Computed values

When Mg₂SiO₄ (magnesium orthosilicate) [#164] (uniaxial strain ε = +2.4% along [11-20]) is calculated with DFT-PBEsol, the volume is 10.6 Å³ per atom. Measurements on unstrained Mg2SiO4 (Pnma) find a volume of 10.36 Å³/atom (295 K, diffraction).
We ran DFT (r2SCAN) on ordered Hg₀.₅Zn₀.₅Te [#122] (under 1.5 GPa) and found that its volume is 30.8 Å³ per atom.
We ran DFT (r2SCAN) on NiNbSi [#139] and found that its volume is 13.5 Å³ per atom.
We ran DFT-PBEsol on Mo₃WNbTa [#6] (remark: doubtful: it relaxed to a cell whose proportions differ from the given one's by over 8%) and found that its volume is 16.0 Å³ per atom.
We ran DFT-PBEsol on InAl2NAs2 [P3m1] (-0.5% biaxial strain in the (0001) plane) and found that its volume is 20.0 Å³ per atom.
We ran DFT (r2SCAN) on Ca3InO [Pm-3m] (at 2 GPa) and found that its volume is 22.2 Å³ per atom.
We ran DFT (LDA) on YbOCl [R-3m] (at 4 GPa) and found that its volume is 16.1 Å³ per atom.
When β-beryllium oxide is calculated with r²SCAN+rVV10, the volume is 7.1 Å³ per atom. Measurements on it find a volume of 6.97 Å³/atom (diffraction).
When AuMgCsSeS [#12] is calculated with DFT-PBEsol, the volume is 27.6 Å³ per atom.
When Zn₂BeMnO₄ [#121] (uniaxial strain ε = -2.4% along [110]) is calculated with CAM-B3LYP, the volume is 10.6 Å³ per atom.
We ran PET-OMat-S (machine-learned potential) on AuTa₂ [#69] and found that its volume is 17.9 Å³ per atom.
When Sn₂BaTe₃ [#15] is calculated with PET-OMat-S (machine-learned potential), the volume is 41.8 Å³ per atom.
We ran SG4 on V2MoSi [Ama2] and found that its volume is 13.2 Å³ per atom.
We ran rMS-RPBEl on tetragonal perovskite strontium hafnate and found that its volume is 13.9 Å³ per atom.
When ZnBa₂SeO₆ [#225] (-1.2% equibiaxial strain in (001)) is calculated with DFT-PBEsol, the volume is 12.4 Å³ per atom.
We ran r²SCAN+D3(BJ) on ZnSn₃O₄ [#38] (-2% equibiaxial strain in (001)) and found that its volume is 16.6 Å³ per atom.
We ran PET-MAD-S 1.6 (machine-learned potential) on WNb₅ [#12] and found that its volume is 17.8 Å³ per atom.
When CuAgSn [R-3m] is calculated with hybrid DFT (HSE06), the volume is 19.6 Å³ per atom.
When WC-type NbN [P-6m2] (-2% biaxial strain in the (10-10) plane) is calculated with DFT-PBEsol, the volume is 10.4 Å³ per atom. When unstrained NbN (P-6m2) is measured, the volume is 10.44 Å³/atom (diffraction).
When NaBeP [P63/mmc] is calculated with DFT (r2SCAN), the volume is 17.0 Å³ per atom.
We ran DFT-PBEsol on K2TaNbO6 [Imm2] and found that its volume is 12.7 Å³ per atom.
When Al₄RhLaSi₂ [#123] is calculated with DFT (r2SCAN), the volume is 18.1 Å³ per atom.
When TiGe [P63/mmc] is calculated with DFT (r2SCAN), the volume is 17.4 Å³ per atom.
We ran optB88-vdW on NbP₂ (niobium diphosphide) [#12] and found that its volume is 16.4 Å³ per atom.